First-principles data

Formula & Symmetry & System & Functional & Volume [Å³ per atom] & observed \\
\hline
trigonal Mo2S2SeTe & P3m1 & (0001) biaxial strain, ε = +0.5% & PBE+rVV10L & 20.7 & - \\
tetragonal In2AlSb3 & I-4m2 & - & PBEsol & 32.7 & - \\
hexagonal TaSiC2 & P6_3mc & under 6 GPa & r2SCAN & 11.9 & - \\
rhombohedral AlCu & R-3m & - & PBEsol & 13.3 & AlCu (C2/m): volume = 14.03 Å³/atom (diffraction) \\
Sr2SnTiO6 & Fm-3m & at 15 GPa & PET-OMat-S (machine-learned potential) & 12.1 & - \\
HfZr2NbN4 & Cmmm & +2.25% biaxial strain in the (001) plane & PET-OMAD-S (machine-learned potential) & 11.7 & - \\
hexagonal NbMoS4 & P-6m2 & - & PBE+D3(BJ) & 17.9 & - \\
hexagonal close-packed lutecium & - & uniaxial [0001] strain of -0.75% & PBE & 28.9 & unstrained Lu (P63/mmc): volume = 29.50 Å³/atom (diffraction) \\
orthorhombic TaNb3P4 & Pmm2 & - & r2SCAN & 15.9 & - \\
cubic TiRhPdSn & F-43m & under 15 GPa & MACE-MPA-0 (machine-learned potential) & 15.3 & - \\
rhombohedral yttrium monoaluminate & R32 & - & SevenNet-0 (machine-learned potential) & 11.7 & YAlO3 (P63/mmc): volume = 12.34 Å³/atom (diffraction) \\
B19 WIr & - & - & r2SCAN & 15.0 & volume = 14.78 Å³/atom (diffraction) \\
cubic titanium(IV) oxide & Fd-3m & - & RPBE & 25.2 & TiO2 (P42/mnm): volume = 10.39 Å³/atom (300 K, diffraction) \\
orthorhombic HfZrV2Si4 & Pmm2 & - & r2SCAN & 15.6 & - \\
cubic TiFe & Pm-3m & (001) biaxial strain, ε = +3.6% & r2SCAN & 13.4 & unstrained TiFe (Pm-3m): volume = 13.18 Å³/atom (diffraction) \\
chalcopyrite AgInS2 & I-42d & - & PET-OMat-S (machine-learned potential) & 25.2 & volume = 24.16 Å³/atom (diffraction) \\